First-principles data

1. hexagonal Ti4C2PSe (P-6m2): RPA@PBEsol (remark: doubtful: it includes the strain energy of another functional's geometry) enthalpy of formation -1.12 eV/atom
2. rhombohedral Au3Cu2 (R-3m): r2SCAN enthalpy of formation 0.04 eV/atom
3. Zr3IrCoNiAl3 (P-6): PBEsol volume 16.0 Å3/atom
4. orthorhombic Hf6Co4Cu5Au (Amm2), at p = 8 GPa: PBEsol D(E) averaged from about 0.4 eV below to about 0.4 eV above E_F 0.714 states/eV per atom
5. cubic nickel(II) oxide (Pm-3m): PBEsol+U (remark: not the ground state) calculated bandgap energy 0.00 eV [observed: NiO (rocksalt (cubic), Fm-3m): band gap = 4.3 eV]
6. rhombohedral LiIr2AuO6 (R3): PBEsol volumetric mass density 10.60 g/cm^3, average nearest-neighbour interatomic distance 1.979 Å, lattice parameter along the a axis 5.247 Å, lattice parameter c 13.48 Å, average Au-site bond length (3 nearest neighbors) 2.067 Å
7. orthorhombic Co5AgAl6 (Cmmm): PET-OMat-S (machine-learned potential) (remark: without LO-TO splitting) top zone-centre optical mode 368 1/cm
8. tetragonal Y2Co5As2 (P4/mmm): PBEsol+DMFT largest persistent d-electron local moment in the paramagnet 0.702 μ_B, maximum equal-time d-shell moment 1.530 μ_B, mass enhancement m*/m 1.859
9. orthorhombic CuIrAl10 (Pmmm): r2SCAN D(E) averaged from about 0.4 eV below to about 0.4 eV above E_F 0.310 states/eV per atom
10. MgCu2SiSSe3 (P1), P1 order with 50% unlike pairs: HSEsol (remark: doubtful: it includes the strain energy of another functional's geometry) energy per atom referenced to the Cm-ordered phase with 67% unlike pairs 17.92 meV per atom
11. trigonal V2CrS4Se2 (P3m1): rev-vdW-DF2 total magnetic moment per atom 0.16 μ_B/atom
12. hexagonal Mg6ZnGa2 (P-62m): SevenNet-l3i5 (machine-learned potential) G_VRH 13.45 GPa, isotropic Young's modulus in the Voigt–Reuss–Hill (VRH) scheme 36.79 GPa, c11 71.48 GPa, c12 38.91 GPa, c13 39.88 GPa, c33 48.14 GPa
13. monoclinic CsTlIn2ICl3 (Cm): PET-MAD-S 1.6 (machine-learned potential) enthalpy of formation -1.23 eV/atom
14. Ni3Pt2Ag (Cm), on the lattice of Ru3Pt2Ag: r2SCAN D(E) averaged from about 0.2 eV below to about 0.2 eV above E_F 0.803 states/eV per atom, spin polarization ratio near the Fermi energy -62.48 %, maximum site-projected spin moment 1.009 μ_B
15. cubic SrVF6 (Fm-3m): PBEsol volume 19.0 Å3/atom
16. SrRuO3 (P63mc), at 5 GPa: r2SCAN D(E) averaged from about 0.2 eV below to about 0.2 eV above E_F 0.662 states/eV per atom
17. tetragonal MgHgPb2P4 (I-4): rSCAN (remark: doubtful: it includes the strain energy of another functional's geometry) enthalpy of formation -0.05 eV/atom
18. cubic lithium hexahydridoplatinate(IV) (Fm-3m), -2% axial strain in the [110] direction: PBEsol volume 7.9 Å3/atom
19. Fe3Si4 (C2/m), spins ferromagnetic: BEEF-vdW (remark: doubtful) volume 13.0 Å3/atom
20. MgAlB4 (P6/mmm): r2SCAN+D3(BJ) D(E) averaged from about 0.2 eV below to about 0.2 eV above E_F 0.104 states/eV per atom
21. rhombohedral PtGe6Se3Te4 (R3m): r2SCAN+rVV10 enthalpy of formation -0.07 eV/atom
22. tetragonal Ca3Ag2In (P4/mmm): PET-OMat-S (machine-learned potential) lowest zone-center optical phonon frequency (negative if imaginary) 58.74 1/cm
23. trigonal Zn4Hg2S5Se (P3m1): r2SCAN electron effective mass 0.10 mₑ
24. Mo2Se3Te (R3m): MN15-L directionally averaged hole effective mass (harmonic mean) 1.192 mₑ